Computed values

crystal & space group & system & method & result & experiment \\
\hline
SrCa2F6 & P-3m1 & (10-10) surface, 6.8 Å film & DFT-PBEsol & E_vac − E_CBM 1.5 eV & - \\
(110)-oriented silicon surface & #206 & H-terminated 7.0 Å slab & DFT-r2SCAN & calculated E_gap 1.4 eV & bulk Si (Ia-3): band gap = 0.03 eV (far-infrared transmission) \\
YScAlN3 & #156 & - & DFT-PBE & ΔHf -1.5 eV per atom & - \\
(110)-oriented zinc-blende cadmium sulphide surface & #216 & slab thickness = 16.8 Å & HSE06@PBE & calculated E_gap 2.2 eV & bulk CdS (sphalerite, F-43m): band gap = 2.4 eV \\